First-principles data

When RhCeAs in Pnma is calculated with SCAN, the lattice constant a is 7.595 Å, the lattice constant b is 4.368 Å and the lattice constant c is 7.156 Å. As measured, it has a = 7.535, b = 4.308, c = 7.365 Å (diffraction, on the paper's own axes).

We ran HSE on demicheleite-(Cl) (BiSCl) in Pnma (remark: it relaxed far from the starting structure) and found that its lattice constant a is 7.699 Å, its lattice constant b is 3.977 Å and its lattice constant c is 11.318 Å. In the lab, BiSCl (Pnma) shows a = 7.75, b = 3.994, c = 9.976 Å (powder X-ray diffraction, on the paper's own axes).

When W3Eu2O12 in C2/c is calculated with r²SCAN, the lattice constant a is 7.678 Å, the lattice constant b is 11.409 Å, the lattice constant c is 11.497 Å and the cell angle β is 109.32 degrees.

We ran r2SCAN+D4 on RuO2 in P42/mnm and found that its lattice constant a is 4.487 Å and its lattice constant c is 3.107 Å. Measurements on it find a = 4.49, c = 3.11 Å (tetragonal).

We ran revPBE on zircon VErO4 and found that its lattice constant a is 7.191 Å and its lattice constant c is 6.309 Å. Experimentally, VErO4 (I41/amd) has a = 7.098, c = 6.272 Å (diffraction).

We ran revPBE on scheelite-type MoCaO4 in I41/a and found that its lattice constant a is 5.343 Å and its lattice constant c is 11.781 Å. In the lab, MoCaO4 (I41/a) shows a = 5.224, c = 11.427 Å (tetragonal scheelite, synchrotron powder XRD).

We ran r2SCANh on Nb2K4S11 in Pca21 and found that its lattice constant a is 13.268 Å, its lattice constant b is 7.486 Å and its lattice constant c is 18.085 Å. As measured, Nb2K4S11 (Pca21) has a = 13.107, b = 7.471, c = 17.966 Å (293 K, diffraction, on the paper's own axes).

We ran vdW-DF2 on enargite-type Cu3PS4 and found that its lattice constant a is 7.541 Å, its lattice constant b is 6.562 Å and its lattice constant c is 6.287 Å. Measurements on Cu3PS4 (Pmn21) find a = 7.282, b = 6.339, c = 6.075 Å (diffraction, on the paper's own axes).

We ran B3LYP on chernovite-(Y) (YAsO4) and found that its lattice constant a is 7.121 Å and its lattice constant c is 6.345 Å. Measurements on it find a = 7.039, c = 6.272 Å (chernovite, single crystal).

When tetragonal scheelite VBiO4 in I41/a is calculated with AM05, the lattice constant a is 5.115 Å and the lattice constant c is 11.616 Å. Experiment gives it a = 5.147, c = 11.722 Å (tetragonal scheelite type).

When sulvanite Cu3VS4 in P-43m is calculated with B3LYP, the lattice constant a is 5.567 Å. As measured, it has a = 5.37 Å.

We ran r²SCAN on Li2SO4·H2O in P21 and found that its lattice constant a is 5.460 Å, its lattice constant b is 4.826 Å and its lattice constant c is 8.144 Å. When it is measured, a = 5.455, b = 4.869, c = 8.176 Å (diffraction, on the paper's own axes).

When In5RhCe in P4/mmm is calculated with vdW-DF2, the lattice constant a is 4.906 Å and the lattice constant c is 7.867 Å. Experiment gives In5RhCe (P4/mmm) a = 4.652, c = 7.542 Å (x-ray diffraction).

When NdTe2 in P4/nmm is calculated with HSE06+D3, the lattice constant a is 4.399 Å and the lattice constant c is 8.949 Å. Measurements on NdTe2 (P4/nmm) find a = 4.413, c = 9.026 Å (diffraction).

We ran SCAN on α-V2O5 and found that its lattice constant a is 3.538 Å, its lattice constant b is 11.522 Å and its lattice constant c is 4.303 Å. Experimentally, it has a = 3.545, b = 11.498, c = 4.345 Å (diffraction, on the paper's own axes).

We ran optB86b-vdW on rocksalt UO and found that its lattice constant a is 4.834 Å. Experimentally, UO (Fm-3m) has a = 4.93 Å (rock salt, sample also contained U).